Cr3Si-type PtMo<sub>3</sub>
functional: r²SCAN+DMFT at 600 K with a fixed double counting, paramagnetic
energy gap from paramagnetic DMFT: 0.0 eV
mass renormalisation factor within DMFT: 1.11
coefficient of the T-linear electronic heat capacity per formula unit in DMFT: 10.9 mJ/(mol K²)
equal-time local moment from DMFT: 1.765 Bohr magnetons
DMFT persistent local moment: 0.09 Bohr magnetons
experiment: band gap = 0 eV (A15, a metal, no gap)

Ca2NbO4 (Pbam)
functional: r²SCANh
ΔE<sub>f</sub>: -3.10 eV/atom

AlFeNaH<sub>6</sub>(2-1-14) surface (#149), nonmagnetic calculation
functional: r2SCAN meta-GGA
remark: may be polar
surface formation energy: 0.71 J m⁻²

Ti5VC6 (C2/m)
functional: r2SCAN meta-GGA
ΔE<sub>f</sub>: -0.91 eV/atom

ZnInAsSe (R3m)
functional: HSE06 hybrid DFT
calculated direct gap E<sub>g</sub>^dir: 1.03 eV
calculated band gap with SOC: 0.89 eV

half-Heusler magnesium silver antimonide
functional: the RPA on the volume (on r²SCAN's orbitals)
equilibrium volume V<sub>0</sub> within the random phase approximation (RPA): 22.61 A^3/atom
experiment: MgAgSb (I-4c2): volume = 22.27 Å³/atom (diffraction)

ilmenite-type ZnTiO3 (R-3)
functional: r²SCAN+U+rVV10
B<sub>0</sub>: 199 GPa

Bi2TeS2 (R3m)
functional: r²SCAN+rVV10
B<sub>0</sub>: 34 GPa

Na<sub>2</sub>Sb<sub>4</sub>O<sub>7</sub> (#15)
functional: r2SCAN meta-GGA
shear modulus G: 14 GPa
E-modulus: 35 GPa

RuBaB (#129)
functional: DFT-LDA
magnetization M: 0.00 μB/atom

silver gallium telluride(1 1 0) surface (#122)
functional: r²SCAN+rVV10
ionisation energy: 5.39 eV

CsK(OH)2 (I4/mcm)
functional: r²SCAN+rVV10
mean atomic volume: 16.3 A^3/atom

GaAl7O12 (R-3)
functional: r2SCAN meta-GGA
density: 4.33 g/cc
decomposition energy (negative if stable): 8 meV per atom
atomisation energy per atom: 6.25 eV/atom

ErPbH (P4/nmm)
functional: r²SCAN+rVV10
ΔE<sub>f</sub>: -0.54 eV/atom

Sr2EuAs4 (Fdd2)
functional: r2SCAN meta-GGA
remark: the magnetic order is undecided
maximum atomic magnetic moment μ<sub>max</sub>: 6.79 Bohr magnetons
μ<sub>0M</sub>: 0.42 T
abs((N_↑ − N_↓)/(N_↑ + N_↓)) at E<sub>F</sub>: 94 %
FM stabilisation energy against the most favourable competing order: 2 meV per magnetic atom

CaBa<sub>3</sub>P<sub>2</sub>Cl<sub>2</sub> (#8)
functional: HSE06 hybrid DFT
calculated direct gap E<sub>g</sub>^dir: 1.95 eV

MgCr2O4 (Fd-3m)
functional: r2SCAN meta-GGA
shear modulus G: 75 GPa
E-modulus: 198 GPa

Ni2InGe (P21/m)
functional: r²SCAN+rVV10
ΔE<sub>f</sub>: -0.21 eV/atom

hexagonal GaInO<sub>3</sub> (#194)
functional: r2SCAN meta-GGA
B<sub>0</sub>: 198 GPa

FeLiSiO<sub>4</sub> (#7)
functional: r²SCAN+U
ΔE<sub>f</sub>: -2.40 eV/atom

TiHfAs (#62)
functional: r²SCAN+DMFT at 600 K with a fixed double counting, paramagnetic
energy gap from paramagnetic DMFT: 0.0 eV
mass renormalisation factor within DMFT: 1.20
coefficient of the T-linear electronic heat capacity per formula unit in DMFT: 6.2 mJ/(mol K²)
largest equal-time local moment along one axis in DMFT: 1.61 Bohr magnetons
largest PM-state long-lived site magnetic moment along one axis calculated with DMFT: 0.20 Bohr magnetons

Ni4Au2Si7 (C2/m), (51-3) surface, no spin
functional: r2SCAN meta-GGA
surface formation energy: 1.48 J m⁻²

Ni<sub>2</sub>CoTa (#38)
functional: r²SCAN+DMFT at 600 K with a fixed double counting, paramagnetic
energy gap from paramagnetic DMFT: 0.0 eV
mass renormalisation factor within DMFT: 1.25
coefficient of the T-linear electronic heat capacity per formula unit in DMFT: 3.5 mJ/(mol K²)
largest equal-time local moment along one axis in DMFT: 1.39 Bohr magnetons
largest PM-state long-lived site magnetic moment along one axis calculated with DMFT: 0.08 Bohr magnetons

Mn<sub>4</sub>Zr<sub>2</sub>P<sub>3</sub> (#189)
functional: r2SCAN meta-GGA
mean atomic volume: 13.9 A^3/atom

white tin (tin)
functional: r2SCAN meta-GGA
shear modulus G: 25 GPa
E-modulus: 66 GPa
experiment: shear modulus = 20.6 GPa (β (tetragonal)), Young's modulus = 49.9 GPa (tetragonal)

V<sub>10</sub>Ge<sub>3</sub>Si<sub>3</sub> (#42)
functional: r2SCAN meta-GGA
maximum atomic magnetic moment μ<sub>max</sub>: 0.74 Bohr magnetons
μ<sub>0M</sub>: 0.00 T
abs((N_↑ − N_↓)/(N_↑ + N_↓)) at E<sub>F</sub>: 0.00 %
FM stabilisation energy against the most favourable competing order: -4 meV per magnetic atom

Fe<sub>3</sub>CaSi<sub>4</sub>O<sub>12</sub> (#5)
functional: the RPA on the spins' coupling (on r²SCAN+U's orbitals)
remark: too small to rank the orders
RPA energy difference ΔE = E(AFM) − E(FM): -1 meV per magnetic atom

Heusler SnNiRh<sub>2</sub>
functional: r2SCAN meta-GGA
ΔE<sub>f</sub>: -0.27 eV/atom

P<sub>4</sub>O<sub>7</sub>Se (#14)
functional: HSE06+D3
calculated bandgap: 4.88 eV

CoFeB<sub>2</sub> (#26)
functional: r2SCAN meta-GGA
ΔE<sub>f</sub>: -0.24 eV/atom

hexagonal antiperovskite Ba<sub>3</sub>SbN
functional: r2SCAN meta-GGA
magnetization M: 0.00 μB/atom

CuMnVO4 (Cmcm)
functional: r²SCAN+U
ΔE<sub>f</sub>: -1.94 eV/atom